Calculated properties

Q: What does PBEsol give for a (100) film of CaPd2As2 (about 9 Å thick (on the ordered crystal's own axes), with Si for the outermost As)?
A: The ⟨d_NN⟩ is 2.545 Å, the thickness excluding van der Waals radii is 6.564 Å and the distance from a substituent to the closest unsubstituted atom of the slab is 2.397 Å.

Task: estimate the PBEsol result for a neutral Be vacancy in wurtzite BeO in P63mc (36-atom cell).
Answer: mean outward NN displacement Δr around the defect 0.168 Å and maximum displacement of a host atom from its unrelaxed position 0.174 Å

Q: What does PBEsol give for the (100) facet of argutite (GeO2) (8.9 Å film)?
A: The calculated lowest direct band-gap energy E_dir is 2.196 eV.
When bulk GeO2 (rutile, P42/mnm) is measured, the band gap is 4.68 eV.

Q: What does r2SCAN give for ordered TiGa0.25Al0.75 in Pmmm?
A: The ΔE_f is -0.5 eV atom⁻¹.

Task: estimate the SevenNet-0 (machine-learned potential) result for the (001) surface of LiAlO2 in P41212 (9.4 Å film).
Answer: γ_surf 1.6 J/m^2

Task: estimate the PBE0 result for N_O (next to 2 Mg and 2 Ti) in MgZrTiO5 in Amm2 (5% N) (remark: doubtful).
Answer: calculated widest gap in the density of states around E_F 3.212 eV

Task: estimate the PBE result for Cu4Zn in I4/m.
Answer: lattice parameter a 5.800 Å and c-axis lattice parameter 3.686 Å

Task: estimate the HSE06 result for TiBr2Cl2 in C2 (remark: doubtful: it includes the strain energy of another functional's geometry).
Answer: mixing energy relative to TiCl4 and TiBr4 in the C2/c structure 1.497 meV/atom

Q: What does rev-vdW-DF2 give for HfVS4 in P-3m1?
A: The DOS within ~0.4 eV of E_F is 0.414 states/eV per atom, the spin polarization near the Fermi level is 68.12 % and the largest on-site spin moment is 1.078 μB.

Task: estimate the PBEsol result for the (11-20) surface of InGaP2 in P3m1 (4.0 Å film).
Answer: ⟨d_NN⟩ 2.339 Å, height difference between the highest and lowest nuclei in the film 2.629 Å and closest atom–atom distance 2.289 Å

Q: What does r2SCAN give for Ga2AlPAs2 in Imm2 (remark: doubtful: it includes the strain energy of another functional's geometry)?
A: The ΔE_f is -0.5 eV atom⁻¹.

Task: estimate the r2SCAN+SOC result for neutral V_Pd (next to 6 Pd and 2 Zn) in LaYPd5Zn5 in P3m1 (36-atom cell, from the pure elements) (remark: doubtful: it includes the strain energy of another functional's geometry).
Answer: E_f 1.6 eV

Q: What does r2SCAN+D3(BJ) give for the (11-20) surface of MgCd4Se5 in R3m (8.7 Å film)?
A: The EA is 4.2 eV.

Q: What does PBEsol give for luzonite-type In0.25Ga0.75P in P-43m (remark: doubtful)?
A: The G_H is 45.80 GPa, the Hill Young's modulus E_H is 117.4 GPa, the Poisson's ratio (Voigt–Reuss–Hill average) is 0.282, the empirically estimated Vickers hardness is 6.916 GPa, the polycrystalline P-wave velocity is 5.881 km/s and the transverse sound velocity v_t of the polycrystalline aggregate is 3.242 km/s.

Q: What does PBEsol give for neutral V_Hg (site 2 of 3) in ordered Cd0.5Hg0.5Te in Cm (36-atom cell)?
A: The calculated energy gap between occupied and unoccupied states is 0.000 eV.

Task: estimate the HSE06 result for Sr2Ca2Bi2O in Imm2.
Answer: calculated band gap 1.4 eV

Task: estimate the r2SCAN result for neutral Al_Ti (site 3 of 3) in Ti5Al2C3 in R-3m (40-atom cell, from the pure elements) (remark: doubtful: it includes the strain energy of another functional's geometry).
Answer: E_f 1.7 eV

Task: estimate the PBEsol result for Sc2In in P63/mmc.
Answer: ΔE_f -0.4 eV atom⁻¹

Task: estimate the MACE-MPA-0 (machine-learned potential) result for a neutral C interstitial in PdAu in R-3m (under +0.75% of biaxial strain in the (0001) plane ({111} on the underlying cubic axes), 32-atom cell, Pd-rich).
Answer: E_f 2.0 eV

Q: What does PET-MAD-S 1.6 (machine-learned potential) give for GaAl5As6 in Pmm2?
A: The atomic volume is 23 Å³/atom.

Q: What does LDA give for neutral C_i in NbW2C2N in P3m1 (24-atom cell, from the pure elements)?
A: The E_f is 4.2 eV.

Q: What does PBEsol give for Ba2TiSnO6 in Fm-3m?
A: The mass density is 6.728 g/cc, the ⟨d_NN⟩ is 2.160 Å, the lattice parameter a is 8.095 Å and the mean nearest-neighbour (NN) distance of barium for a coordination number of 12 is 2.862 Å.

Q: What does PBEsol give for a 2D sheet of NiGaS2Cl2?
A: The DOS within ~0.4 eV of E_F is 0.393 states/eV per atom, the spin polarization near the Fermi level is 5.41 % and the largest on-site spin moment is 0.052 μB.

Task: estimate the LDA result for PbO-type FeTe.
Answer: DOS within ~0.2 eV of E_F 0.892 states/eV per atom, ⟨v_F⟩ 2.579 10⁵ m/s, spin polarization near the Fermi level -4.91 % and largest on-site spin moment 1.869 μB
Experiment gives it an ordered moment of 2.3 μB (for Fe, approximate).

Task: estimate the r2SCAN result for Cd2HgS2Te in P3m1.
Answer: ΔE_f -0.5 eV atom⁻¹

Task: estimate the PBE result for the wurtzite MgTe (11-20) surface (6.9 Å film).
Answer: γ_surf 0.3 J/m^2

Q: What does SevenNet-l3i5 (machine-learned potential) give for Fe3CoPdNi in Amm2?
A: The G_H is 58.30 GPa and the Hill Young's modulus E_H is 157.8 GPa.

Task: estimate the r2SCAN+rVV10 result for a 2D sheet of GeSb2Te4 in R3m (2 layers) (remark: doubtful).
Answer: EA 4.1 eV

Task: estimate the PBE result for the α-Fe (001) surface (14.2 Å film).
Answer: ⟨d_NN⟩ 2.446 Å, height difference between the highest and lowest nuclei in the film 12.79 Å and closest atom–atom distance 2.437 Å

Q: What does PBE give for the Re (0001) surface in P63/mmc (6.7 Å film)?
A: The ⟨d_NN⟩ is 2.697 Å, the height difference between the highest and lowest nuclei in the film is 4.340 Å and the closest atom–atom distance is 2.697 Å.

Task: estimate the r2SCAN result for the (110) surface of Sc2GaN3 in I4/mmm (8.8 Å film).
Answer: VBM depth below vacuum 4.0 eV

Task: estimate the HSE06 result for the Te-I (0001) surface (13.9 Å film).
Answer: calculated band gap 0.0 eV
When bulk Te (P3221) is measured, the band gap is 0.33 eV.